Computed values

RhVO4 in Cmcm by r²SCAN -> calculated band gap 0.00 eV
magnesium metagermanate ilmenite by HSE06 -> calculated band gap 6.01 eV; vs expt.: MgGeO3 (Pbca): optical gap 5.68 eV (polycrystal, 295 K, diffuse reflectance)
cubic TiSnO3 in Pm-3m by HSE06 -> calculated band gap 2.02 eV; vs expt.: TiSnO3 (R-3): band gap 1.82 eV (powder, diffuse reflectance)
CsFeO(SO4) in P21 by r²SCAN -> calculated band gap 2.26 eV
Hf1 Lu1 O6 Sb1 in P2 by r2SCANh -> calculated band gap 4.64 eV
sodium lanthanum telluride (NaLaTe4) in P4/nbm by HSE06 -> calculated band gap 0.86 eV
Gd2O2Te in P-3m1 by r²SCAN -> calculated band gap 1.05 eV
LiVSi2O6 in Pbcn by r2SCAN+U -> calculated band gap 1.77 eV
LuTaO4 (lutetium tantalate) in P4/nbm by r2SCANh -> calculated band gap 5.57 eV
LiMn2Te2I in Cmc21 by HSE06 -> calculated band gap 3.47 eV
LiBa3Cu2P3 in P-62m by r2SCAN+rVV10 -> calculated band gap 0.46 eV
nickel platinum oxide (Ni2PtO6) in P-31m by r2SCAN+rVV10 -> calculated band gap 0.96 eV